DFT-PBEsol predicts that Ca2SrO3 (P-3m1) has a static permittivity of 17.
When AgGaS2 (I-42d) is measured, the formation enthalpy is -302.8 kJ/mol (298 K, EMF). DFT-PBEsol predicts that AgGaS2 (R3m) has an energy of formation of -0.4 eV/atom.
r2SCAN+SOC gives Cs2CdBr (Cmcm) a volume of 53 Å³/atom.
DFT-PBEsol predicts that kiddcreekite (Cu6SnWS8) has a bulk modulus of 67 GPa.
DFT-r2SCAN predicts that Ga2SeTe2 (Cc) (-0.5% biaxial strain in the (010) plane) (remark: without LO-TO splitting) has a top optical phonon of 271 cm-1.
optPBE-vdW gives Zr3NiN (Cmcm) a volume of 16 Å³/atom.
DFT-r2SCAN predicts that TiRh5 (Cmmm) (+2% uniaxial strain along [001]) has a lowest optical phonon at the zone centre (negative if imaginary) of 125.0 cm⁻¹.
DFT (LDA) gives Au2AgZn (P4/mmm) a lowest optical phonon at the zone centre (negative if imaginary) of 78.01 cm⁻¹.
Experiment gives unstrained Al2O3 (R-3c) a band gap of 8.8 eV. DFT-r2SCAN gives theta-Al2O3 (C2/m) (+1% biaxial strain in the (001) plane) a calculated smallest direct gap of 5.665 eV.
DFT-HSE06 gives KMg4SbBi2 (P4/mmm) (+1.6% uniaxial strain along [001]) a lattice constant a of 4.734 Å, a lattice constant c of 11.40 Å, a density of 4.395 g/cm³, a mean distance to the nearest neighbour of 3.044 Å, a shortest distance from K to its first shell of neighbours of 4.005 Å and a longest distance from K to its first shell of neighbours of 4.734 Å.
MACE-MPA-0 (machine-learned potential) gives Cd3Zn2S4Se (R3m) (-0.5% uniaxial strain along [11-20]) an energy relative to the unstrained cell of 0.096 meV/atom and a uniaxial stress, positive in tension of -0.252 GPa.
DFT-r2SCAN predicts that Hf2W3 (R-3m) has a density of 17.10 g/cm³, a mean distance to the nearest neighbour of 2.778 Å, a lattice constant a of 4.651 Å, a lattice constant c of 14.12 Å and a mean distance from the Hf site to its 8 nearest neighbours of 2.853 Å.
MACE-MPA-0 (machine-learned potential) predicts that Sc3Pd2Au (P4/mmm) has a bulk modulus of 92 GPa.
DFT-PBEsol gives Tl2BaSn2Te4 (C2/m) (+3% uniaxial strain along [010], other dimensions held) (remark: doubtful) a mean electronic relative permittivity of 16.93 and a long-wavelength refractive index (mean over directions) of 4.115.
DFT-r2SCAN predicts that TiHfSi2 (Pmc2_1) (on the lattice of TiNbSi2) has a density of states within about 0.2 eV of the Fermi level of 0.224 states/eV per atom.
DFT-PBEsol predicts that β-V2N (P-31m) has a density of states within about 0.2 eV of the Fermi level of 0.542 states/eV per atom.